Calculations on tetragonal YZr2NbO8 (yttrium zirconium niobium oxide) (I-4) (on the lattice of LaZr2NbO8) with GW (G₀W₀@r²SCAN) yield a theoretical E_g^dir of 5.250 eV.

Calculations on Ni2PtSe6 (R-3) with HSE06+D3(BJ) yield a volume per atom of 17.6 A^3/atom.

With PET-OMat-S+D3(BJ) (machine-learned potential), we obtain for rhombohedral Ag2I6Te (R-3) a volume per atom of 34.4 A^3/atom.

Calculations on monoclinic BiSbTe5 (Cm) with r²SCAN+D3(BJ) yield a minimum optical phonon frequency ω_min at the Γ point (imaginary modes negative) of 32.49 cm-1.

With PBEsol, we obtain for monoclinic LaCu3Ge (lanthanum copper germanide) (Cm) an average DOS within approximately ±0.2 eV of the Fermi level of 0.611 states/eV per atom, a direction-averaged ω_p of 4.469 eV and a ρ × λ (directional average) of 12.52 10⁻¹⁶ Ω m².

With r²SCAN+rVV10, we obtain for rhombohedral Se8Te3W (R-3m) (remark: doubtful: the cell and its end members may not have kept one structure) a formation energy referenced to the R-3m phases of TeSe2 and WSe2 of 33.01 meV/atom.

Calculations on B2 RuV (Pm-3m) (-3% biaxial strain in the (111) plane, other dimensions held) with HISS yield an average DOS within approximately ±0.2 eV of the Fermi level of 0.948 states/eV per atom, an avg. Fermi velocity v_F of 4.852 10⁵ m/s, an E_strain of 43.02 meV/atom and an average in-plane stress (tensile positive) of -22.52 GPa.

With LDA, we obtain for cubic Li2ZnSi (lithium zinc silicide) (F-43m) a formation energy from the elements of -0.32 eV/atom.

With HSE06, we obtain for monoclinic Pb2SSe2Sn2Te (Cm) a minimum optical phonon frequency ω_min at the Γ point (imaginary modes negative) of 24.76 cm-1.

With PBEsol, we obtain for cubic intermetallic Hf2MnRu (Fm-3m) a volume per atom of 15.9 A^3/atom.

With PET-MAD-S 1.6 (machine-learned potential), we obtain for cubic Sb4Si3 (Fd-3m) a minimum optical phonon frequency ω_min at the Γ point (imaginary modes negative) of 40.77 cm-1.

Calculations on monoclinic InNbO4 (indium niobium oxide) (P2_1/c) with PBEsol yield a volume per atom of 12.3 A^3/atom. As measured, InNbO4 (P2/c) has a volume of 11.96 Å³/atom (diffraction).

Calculations on tetragonal BiIO2Pb (I4mm) with AM05 yield a volume per atom of 22.3 A^3/atom.

Calculations on trigonal BSe (P-3m1) (on the lattice of BS) with HSE06+D3(BJ) yield a theoretical VBM–CBM gap of 2.71 eV.

With HSEsol, we obtain for fcc Cu an average DOS within approximately ±0.2 eV of the Fermi level of 0.219 states/eV per atom and an avg. Fermi velocity v_F of 14.86 10⁵ m/s.

Calculations on orthorhombic intermetallic CaYPtGa (Amm2) with PBEsol yield an average DOS within approximately ±0.2 eV of the Fermi level of 0.772 states/eV per atom, an avg. Fermi velocity v_F of 3.270 10⁵ m/s, a shear modulus (VRH average) of 21.53 GPa, a Young's modulus E in the Hill approximation of 58.33 GPa, a direction-averaged ω_p of 3.390 eV and a ρ × λ (directional average) of 16.92 10⁻¹⁶ Ω m².